Calculated properties

compound; symmetry; case; method; remark; result; experimental value
PtTa2S6; C2/m; sheet, 1 layer; rVV10; -; near-Fermi-level density of states (DOS, window half-width ≈ 0.2 eV) 0.136 states/eV per atom; -
CsAu3Se2; C2/m; -; DFT (r2SCAN); -; average volume per atom 32 Å3/atom; CsAu3Se2 (P-3m1): volume = 29.64 Å³/atom (diffraction)
TiMo3Si2C6; P3m1, no. 156; carbon-site boron (site 5 of 6), substitution level 1/24; optB88-vdW; doubtful: it includes the strain energy of another functional's geometry; energy of substitution 0.6 eV; -
Al2PBi; I-42d, no. 122; -; DFT (PBEsol); -; "hole effective mass (harmonic mean over directions) 0.202 m₀; polycrystalline shear modulus in the Voigt-Reuss-Hill approximation 32.64 GPa; Hill Young's modulus EH 83.31 GPa; C11 92.14 GPa; C12 45.76 GPa; C13 48.41 GPa"; -